First-principles data

| Crystal | Space group | Case | Theory | Remark | Computed energy band gap [eV] | experimental value |
|---|---|---|---|---|---|---|
| ZrTiO4 | P2/c, No. 13 | - | HSEsol | - | 4.3 | ZrTiO4 (alloy, Pbcn): band gap = 3.65 eV (diffuse reflectance at room temperature) |
| Ga2AlAsSb2(100) surface | Imm2, No. 44 | slab thickness = 8.5 Å | revPBE | - | 0.6 | - |
| KF | Fm-3m | (001) surface, 10.8 Å film | WC | doubtful: the pseudopotential, basis or grid may have caused an error | 5.5 | bulk KF (Fm-3m): band gap = 10.8 eV |
| GaAlN2(110) surface | P4/mmm, No. 123 | slab thickness = 8.3 Å | DFT (PBEsol) | - | 1.0 | - |